Calculated properties

rev-vdW-DF2 run on NbTiMoTe6 in P3m1 finished: N(E) within ~0.2 eV of EF = 0.506 states/eV per atom
r²SCAN run on La2YBiTe2 in Imm2, +2.4% uniaxial deformation along [001], cell otherwise fixed finished: N(E) within ~0.2 eV of EF = 0.564 states/eV per atom, strain energy = 5.493 meV per atom, applied uniaxial stress (σ > 0 for tension) = 2.114 GPa
r²SCAN run on La2PdHgSb2O2 in P-4m2 finished: N(E) within ~0.2 eV of EF = 0.301 states/eV per atom
GGA-PBEsol run on PbZn4S3Te2 in I4/mmm, lattice fixed to that of PbCd4S3Te2 finished: N(E) within ~0.2 eV of EF = 0.226 states/eV per atom
rev-vdW-DF2 run on Ta2GaCl6 in C2/m, under biaxial strain of -1% in the (001) plane finished: N(E) within ~0.2 eV of EF = 0.179 states/eV per atom, strain energy = 1.518 meV per atom, average in-plane normal stress (+ tensile, − compressive) = -0.804 GPa
HSEsol run on Sc6MgZnO2 in Fm-3m, +0.8% biaxial strain in the (110) plane finished: N(E) within ~0.2 eV of EF = 0.400 states/eV per atom, strain energy = 1.627 meV per atom, average in-plane normal stress (+ tensile, − compressive) = 1.896 GPa
GGA-PBEsol run on BaLaMn2S5 in P4/mmm, under biaxial strain of -1.5% in the (001) plane finished: N(E) within ~0.2 eV of EF = 0.413 states/eV per atom, spin polarization near the Fermi level = -13.26 %, largest local spin magnetic moment μ_spin = 3.600 μ_B, magnetocrystalline anisotropy energy E_MCA (positive favors an easy axis) = 0.014 meV per atom, volumetric magnetocrystalline anisotropy Kmc (positive for easy axis, negative for easy plane) = 0.108 MJ/m³, orbital moment m_orb of the most strongly magnetic element = 0.005 μ_B
r²SCAN run on Fe2AlS2 in I4/mmm, lattice fixed to that of Fe2TlS2 finished: N(E) within ~0.2 eV of EF = 0.349 states/eV per atom
LDA run on MnAuLi in I4mm finished: N(E) within ~0.2 eV of EF = 0.401 states/eV per atom, Fermi-surface average of vF = 5.229 10⁵ m/s, spin polarization near the Fermi level = -27.69 %, largest local spin magnetic moment μ_spin = 3.600 μ_B
GGA-PBEsol run on Nb4Mo3Ru in Pmmm, +2% biaxial strain parallel to (001), zero out-of-plane strain finished: N(E) within ~0.2 eV of EF = 0.612 states/eV per atom, strain energy = 20.04 meV per atom, average in-plane normal stress (+ tensile, − compressive) = 9.753 GPa
WC run on Mg2RuAl in P63/mmc finished: N(E) within ~0.2 eV of EF = 0.491 states/eV per atom
r²SCAN run on Ba3LaAu4 in P4/mmm finished: N(E) within ~0.2 eV of EF = 0.827 states/eV per atom
LAK run on tantalum monocarbide in P-62m, under biaxial strain of -1% in the (10-10) plane finished: N(E) within ~0.2 eV of EF = 0.515 states/eV per atom
HSE run on Mg2Ni3As in R-3m finished: N(E) within ~0.2 eV of EF = 0.357 states/eV per atom
GGA-PBEsol run on UGeTe in I4/mmm finished: N(E) within ~0.2 eV of EF = 2.214 states/eV per atom, spin polarization near the Fermi level = 78.39 %, largest local spin magnetic moment μ_spin = 1.709 μ_B [observed: ordered moment = 1.5 μB (UGeTe type, for U)]
HSE run on Li7Al in P-1 finished: N(E) within ~0.2 eV of EF = 0.304 states/eV per atom
r2SCAN-L run on MnGe in Pm-3m, on the lattice of MnSi finished: N(E) within ~0.2 eV of EF = 0.866 states/eV per atom, Fermi-surface average of vF = 3.199 10⁵ m/s, spin polarization near the Fermi level = -70.91 %, largest local spin magnetic moment μ_spin = 0.872 μ_B [observed: unstrained MnGe (B20 cubic, P213): ordered moment = 1.83 μB (for Mn, 10 K, neutron powder diffraction)]
SCAN run on InSnTe2 in P4/mmm finished: N(E) within ~0.2 eV of EF = 0.409 states/eV per atom, Fermi-surface average of vF = 6.174 10⁵ m/s
r2SCAN+SOC run on Sc2AsTe in R-3m, +2% strain applied along the [11-20] axis finished: N(E) within ~0.2 eV of EF = 0.483 states/eV per atom, Fermi-surface average of vF = 4.523 10⁵ m/s
GGA-PBEsol run on NpMn2 in Fd-3m (remark: doubtful) finished: N(E) within ~0.2 eV of EF = 2.078 states/eV per atom, spin polarization near the Fermi level = -5.35 %, largest local spin magnetic moment μ_spin = 1.946 μ_B [observed: NpMn2 (cubic Laves phase (MgCu2 type), Fd-3m): ordered moment = 0.3 μB (for Np, neutron diffraction or Mössbauer)]
HSE run on Nb2VCr in P4/mmm, lattice fixed to that of Nb2VMo finished: N(E) within ~0.2 eV of EF = 1.132 states/eV per atom, Fermi-surface average of vF = 4.567 10⁵ m/s
HSE06+D3(BJ) run on WPtS2Se2 in Pm finished: N(E) within ~0.2 eV of EF = 0.381 states/eV per atom
LDA run on Zr2GaB in R-3m finished: N(E) within ~0.2 eV of EF = 0.496 states/eV per atom, Fermi-surface average of vF = 4.398 10⁵ m/s
HSE run on Ag3In2 in P-3m1 finished: N(E) within ~0.2 eV of EF = 0.234 states/eV per atom